Computed values

Q: What does DFT-r2SCAN give for K₂S₃ (potassium sulfide) (Cmc2₁)?
A: The mean atomic volume is 27 A^3/atom.
In experiments on K2S3 (Cmc21), the volume is 27.08 Å³/atom (diffraction).

Task: estimate the DFT-r2SCAN result for cubic quadruple perovskite NdMn₇O₁₂.
Answer: mean atomic volume 10 A^3/atom

Task: estimate the r²SCAN+U result for Ti₈O₁₃ (titanium oxide) (R3̄).
Answer: mean atomic volume 12 A^3/atom

Q: What does r²SCAN+U give for K₂NaVOF₅ (I4mm)?
A: The mean atomic volume is 14 A^3/atom.

Q: What does DFT-r2SCAN give for Y₂Pd₁₂Ge₇ (yttrium palladium germanide) (P3̄)?
A: The mean atomic volume is 16 A^3/atom.

Q: What does DFT-r2SCAN give for Ti₃MoGa₂ intermetallic (P1) (spin-unpolarized)?
A: The mean atomic volume is 16 A^3/atom.

Q: What does DFT-r2SCAN give for orthorhombic Ba2SiO4 (Pnma)?
A: The mean atomic volume is 16 A^3/atom.
Experiment gives it a volume of 15.84 Å³/atom (diffraction).

Q: What does r²SCAN+rVV10 give for InSbTe₃ (P2₁/m)?
A: The mean atomic volume is 32 A^3/atom.

Q: What does DFT-r2SCAN give for Hf₂Se₃ (hafnium selenide) (C2/m)?
A: The mean atomic volume is 22 A^3/atom.

Q: What does DFT-r2SCAN give for ThMnSi₂ (thorium manganese silicide) (Cmcm)?
A: The mean atomic volume is 18 A^3/atom.

Q: What does DFT-r2SCAN give for Ca2NiAlO5 (Ima2)?
A: The mean atomic volume is 11 A^3/atom.

Task: estimate the DFT-r2SCAN result for MgGaAlTe₄ (magnesium gallium aluminum telluride) (I4̄).
Answer: mean atomic volume 33 A^3/atom

Task: estimate the r²SCANh result for BaHgS₂ (barium mercury sulfide) (Pmc2₁).
Answer: mean atomic volume 28 A^3/atom
Experimentally, it has a volume of 27.86 Å³/atom (296 K, diffraction).

Task: estimate the DFT-PBEsol result for Pt5InSi (P4/mmm).
Answer: mean atomic volume 16 A^3/atom

Q: What does DFT-r2SCAN give for Ba₄Cr₃O₁₀ (barium chromium oxide) (I4/mmm)?
A: The mean atomic volume is 13 A^3/atom.

Q: What does r²SCAN+rVV10 give for NaSnSbTe₃ (P3m1)?
A: The mean atomic volume is 31 A^3/atom.

Task: estimate the DFT-r2SCAN result for CoSeS (P213).
Answer: mean atomic volume 16 A^3/atom

Q: What does DFT-r2SCAN give for Suzuki-type Li6MgBr8 (Fm-3m)?
A: The mean atomic volume is 22 A^3/atom.

Q: What does DFT-r2SCAN give for BaMg₂S₃ (barium magnesium sulfide) (Immm)?
A: The mean atomic volume is 23 A^3/atom.

Task: estimate the DFT-r2SCAN result for Li₅NbO₅ (lithium niobium oxide) (C2/m).
Answer: mean atomic volume 10 A^3/atom

Q: What does r²SCAN+rVV10 give for LaBi5O9 (Cm)?
A: The mean atomic volume is 17 A^3/atom.

Task: estimate the DFT-r2SCAN result for CaNbO₄ (calcium niobium oxide) (P2₁/c).
Answer: mean atomic volume 13 A^3/atom

Task: estimate the DFT-r2SCAN result for Cu₂HgGeSe₂S₂ (Fmm2).
Answer: mean atomic volume 22 A^3/atom

Task: estimate the DFT-r2SCAN result for LiMgH₃ (lithium magnesium hydride) (R3c).
Answer: mean atomic volume 9 A^3/atom